DFT results

Crystal, Symmetry, System, measured, Method, Remark, Result
tetragonal Ni-Pd compound NiPd3, No. 129, -, -, EAM (force field), -, frequency of the lowest Γ-point optical mode (negative values denote imaginary frequencies) 55.20 cm⁻¹
Mg2SnCdSe4, C2/m, +0.75% biaxial strain in the (010) plane, -, B3LYP, -, calculated bandgap 1.21 eV
orthorhombic titanium tungsten oxide TiWO5, No. 26, "ε = +1.5% along [100], all other strain components zero", -, vdW-DF2, -, calculated bandgap 0.52 eV
monoclinic Ge3Si, No. 11, (001) in-plane biaxial strain of -1%, -, MS2, -, calculated bandgap 0.31 eV
FeCo2Sn, P4/mmm, "+1.6% biaxial strain in the (001) plane, other dimensions held", -, PBEsol+DMFT, -, calculated bandgap 0.00 eV
monoclinic Fe-Au compound Fe3Au5, No. 10, -, -, PBEsol+DMFT, not the ground state, largest screened d-shell local moment in the paramagnetic phase 2.761 Bohr magnetons; highest instantaneous on-site magnetic moment of the d electrons 2.860 Bohr magnetons
Co7Ni2Cu, P3m1, at 4 GPa, -, r2SCAN meta-GGA, -, magnetization M 1.38 μB/atom
hexagonal magnesium vanadium nitride MgVN2, No. 194, -, -, HSE06 hybrid DFT, -, magnetization M 0.25 μB/atom
trigonal AlGa3PAs3, No. 156, "+2% biaxial strain in (10-10), no Poisson relaxation", -, r2SCAN meta-GGA, -, mean nearest-neighbour (NN) spacing 2.441 Å; distance from phosphorus to the closest atom in its first coordination shell 2.411 Å; distance from phosphorus to the furthest atom in its first coordination sphere 2.441 Å
trigonal sodium lithium niobium sulfide NaLiNb2S4, No. 164, -, -, PBEsol+DMFT, -, calculated bandgap 0.79 eV
trigonal Fe-Co-Pd-Mn compound Fe3CoPdMn, No. 156, -, -, r2SCAN meta-GGA, -, DOS within ~0.2 eV of EF 0.635 states/eV per atom; spin polarization near EF -58.31 %; maximum atom-resolved spin moment 3.711 Bohr magnetons; M_orb for the most magnetic atomic species 0.009 Bohr magnetons
FeRh2Ge, Fm-3m, -, -, SevenNet-0 (machine-learned potential), -, atomic volume 14.1 Å3/atom
rhombohedral rubidium potassium cadmium phosphide Rb2K2CdP2, No. 166, -, -, DFT (PBEsol), -, atomic volume 37.1 Å3/atom
cubic Cd4Te3Se, No. 215, (001) in-plane biaxial strain of +1.6%, -, DFT (PBEsol), -, harmonic average of the effective mass of holes over crystal directions 0.120 m0; elastic strain energy 1.974 meV/atom; mean in-plane stress σ∥ (positive = tensile) 0.644 GPa
orthorhombic Ni3Ti3Ge2Si, No. 44, -, -, SevenNet-l3i5 (machine-learned potential), -, frequency of the lowest Γ-point optical mode (negative values denote imaginary frequencies) 131.3 cm⁻¹
cubic Ti-Mo-Rh compound Ti2MoRh, No. 225, -, -, WC, -, DOS within ~0.2 eV of EF 0.930 states/eV per atom; average Fermi velocity 3.490 10⁵ m/s
NiAs-type TiTe, No. 194, -, volume 20.34 Å³/atom (diffraction), r2SCAN+D3(BJ)-ATM, -, atomic volume 21.0 Å3/atom
Mg3Zn3S4Se2, P3m1, -, -, HSE06 hybrid DFT, -, atomic volume 22.4 Å3/atom
Ca2Pd3AgGa4, P-4m2, "+1% biaxial strain in the (001) plane, other dimensions held", -, r2SCAN meta-GGA, -, DOS within ~0.2 eV of EF 0.513 states/eV per atom; mean in-plane stress σ∥ (positive = tensile) 1.618 GPa
rhombohedral Ga5InB2P8, No. 160, under uniaxial strain of -0.8% in the [0001] direction, -, HSE06 hybrid DFT, -, calculated min. direct gap 0.797 eV
orthorhombic Fe-Pd-Au compound FePd4Au, No. 47, ↑↑↓↓ spin order, -, WC, -, maximum atom-resolved spin moment 3.196 Bohr magnetons; relative energy ΔE (FM start = 0) 70.83 meV per Fe atom
Zr2PdMn3Al2, P3m1, -, -, DFT (PBEsol), -, atomic volume 16.0 Å3/atom
tetragonal lanthanum iridium gallium silicide LaIr2GaSi, No. 107, -, -, LAK, -, DOS within ~0.2 eV of EF 0.400 states/eV per atom
Ti2ZrGeO8, I-42m, -, -, DFT (PBEsol), -, ΔHf -2.86 eV atom⁻¹